{"compound": "trigonal CoNiS₂", "space_group": "P-3m1, No. 164", "method": "MACE-MPA-0 (machine-learned potential)", "Voigt–Reuss–Hill shear modulus [GPa]": 16.20, "Hill-averaged Young's modulus [GPa]": 46.42, "elastic stiffness c11 [GPa]": 162.0, "elastic stiffness c12 [GPa]": 95.35, "elastic stiffness c13 [GPa]": 76.98, "elastic stiffness c33 [GPa]": 214.0}
{"compound": "orthorhombic Ni₄PdPtFe₂", "space_group": "Pmmm, No. 47", "method": "PET-OMat-S (machine-learned potential)", "Voigt–Reuss–Hill shear modulus [GPa]": 82.84, "Hill-averaged Young's modulus [GPa]": 211.9, "Voigt-Reuss-Hill Poisson ratio ν_VRH": 0.279, "polycrystalline P-wave velocity [km/s]": 4.981, "S-wave velocity of the polycrystalline material [km/s]": 2.757, "Debye temperature from elastic constants [K]": 395.7}
{"compound": "hexagonal indium phosphide", "space_group": "P-6m2, No. 187", "method": "GFN1-xTB (tight binding)", "Voigt–Reuss–Hill shear modulus [GPa]": 36.21, "Hill-averaged Young's modulus [GPa]": 95.40, "relative total energy (R-3m phase taken as zero) [meV per atom]": 107.2, "expt.": "InP (F-43m): shear modulus 34.3 GPa (isotropic average of measured elastic constants), Young's modulus 95 GPa (polycrystal)"}
{"compound": "zinc-blende gallium antimonide", "method": "PBE", "Voigt–Reuss–Hill shear modulus [GPa]": 28.90, "Hill-averaged Young's modulus [GPa]": 71.60, "elastic stiffness c11 [GPa]": 73.35, "elastic stiffness c12 [GPa]": 31.81, "elastic stiffness c44 [GPa]": 36.06, "Voigt-Reuss-Hill Poisson ratio ν_VRH": 0.239, "expt.": "shear modulus 34.2 GPa (isotropic average of measured elastic constants), Young's modulus 76 GPa (sphalerite), C11 88.38 GPa (zinc blende, 300 K), C12 40.33 GPa (298 K, ultrasonic wave velocities), C44 43.3 GPa (single crystal, 298 K, adiabatic), Poisson's ratio 0.3 (sphalerite)"}
{"compound": "tetragonal CuPtZr₂", "space_group": "P4/mmm, No. 123", "method": "PET-OMat-S (machine-learned potential)", "Voigt–Reuss–Hill shear modulus [GPa]": 26.55, "Hill-averaged Young's modulus [GPa]": 74.82, "elastic stiffness c11 [GPa]": 160.9, "elastic stiffness c12 [GPa]": 128.5, "elastic stiffness c13 [GPa]": 125.0, "elastic stiffness c33 [GPa]": 156.2}
{"compound": "CsCl-type CdSc", "method": "SevenNet-0 (machine-learned potential)", "Voigt–Reuss–Hill shear modulus [GPa]": 12.81, "Hill-averaged Young's modulus [GPa]": 36.00, "elastic stiffness c11 [GPa]": 70.86, "elastic stiffness c12 [GPa]": 59.99, "elastic stiffness c44 [GPa]": 22.45, "Voigt-Reuss-Hill Poisson ratio ν_VRH": 0.406}
{"compound": "CdSn2SSe2", "space_group": "P3m1", "method": "vdW-DF-cx", "Voigt–Reuss–Hill shear modulus [GPa]": 26.80, "Hill-averaged Young's modulus [GPa]": 70.26, "elastic stiffness c11 [GPa]": 96.69, "elastic stiffness c12 [GPa]": 42.67, "elastic stiffness c13 [GPa]": 49.26, "elastic stiffness c33 [GPa]": 82.27}
{"compound": "HfZr2TiN4", "space_group": "C2/m", "method": "PET-MAD-S 1.6 (machine-learned potential)", "Voigt–Reuss–Hill shear modulus [GPa]": 133.6, "Hill-averaged Young's modulus [GPa]": 332.4, "Voigt-Reuss-Hill Poisson ratio ν_VRH": 0.244, "polycrystalline P-wave velocity [km/s]": 6.831, "S-wave velocity of the polycrystalline material [km/s]": 3.976, "Debye temperature from elastic constants [K]": 583.2}
{"compound": "monoclinic ordered La₄N₂Te₁.₅Se₁.₅", "space_group": "Pm, No. 6", "method": "MACE-MPA-0 (machine-learned potential)", "Voigt–Reuss–Hill shear modulus [GPa]": 24.13, "Hill-averaged Young's modulus [GPa]": 62.95}
{"compound": "scheelite-type sodium perrhenate", "system": "at the lattice parameters of AgReO₄", "method": "SevenNet-l3i5 (machine-learned potential)", "Voigt–Reuss–Hill shear modulus [GPa]": 7.83, "Hill-averaged Young's modulus [GPa]": 20.90, "elastic stiffness c11 [GPa]": 37.48, "elastic stiffness c12 [GPa]": 3.75, "elastic stiffness c13 [GPa]": 17.56, "elastic stiffness c33 [GPa]": 43.26}
{"compound": "monoclinic Ni₂NbSc", "space_group": "Pm, No. 6", "method": "MACE-MPA-0 (machine-learned potential)", "Voigt–Reuss–Hill shear modulus [GPa]": 30.71, "Hill-averaged Young's modulus [GPa]": 85.53, "Voigt-Reuss-Hill Poisson ratio ν_VRH": 0.393, "polycrystalline P-wave velocity [km/s]": 5.022, "S-wave velocity of the polycrystalline material [km/s]": 2.113, "Debye temperature from elastic constants [K]": 285.9}
{"compound": "trigonal ordered Cd₀.₅Hg₀.₅S₀.₅Se₀.₅", "space_group": "P3m1, No. 156", "method": "Stillinger-Weber (force field)", "Voigt–Reuss–Hill shear modulus [GPa]": 27.85, "Hill-averaged Young's modulus [GPa]": 72.24, "elastic stiffness c11 [GPa]": 99.74, "elastic stiffness c12 [GPa]": 42.65, "elastic stiffness c13 [GPa]": 36.97, "elastic stiffness c33 [GPa]": 101.1}
{"compound": "monoclinic AgMo₃", "space_group": "P2/m, No. 10", "method": "EAM (force field)", "Voigt–Reuss–Hill shear modulus [GPa]": 91.09, "Hill-averaged Young's modulus [GPa]": 236.9}
{"compound": "B2 YAu", "space_group": "Pm-3m", "method": "PET-MAD-S 1.6 (machine-learned potential)", "Voigt–Reuss–Hill shear modulus [GPa]": 30.44, "Hill-averaged Young's modulus [GPa]": 80.90, "elastic stiffness c11 [GPa]": 121.5, "elastic stiffness c12 [GPa]": 57.43, "elastic stiffness c44 [GPa]": 29.43, "Voigt-Reuss-Hill Poisson ratio ν_VRH": 0.329}
{"compound": "monoclinic ordered VGe₀.₂₅Sn₀.₇₅", "space_group": "P2/m, No. 10", "method": "PET-OMat-S (machine-learned potential)", "Voigt–Reuss–Hill shear modulus [GPa]": 31.46, "Hill-averaged Young's modulus [GPa]": 83.82, "Voigt-Reuss-Hill Poisson ratio ν_VRH": 0.332, "polycrystalline P-wave velocity [km/s]": 4.350, "S-wave velocity of the polycrystalline material [km/s]": 2.182, "Debye temperature from elastic constants [K]": 269.0}
{"compound": "KYHf2O6", "space_group": "Fm-3m", "method": "PBE", "Voigt–Reuss–Hill shear modulus [GPa]": 90.33, "Hill-averaged Young's modulus [GPa]": 229.2, "elastic stiffness c11 [GPa]": 348.0, "elastic stiffness c12 [GPa]": 73.51, "elastic stiffness c44 [GPa]": 67.86}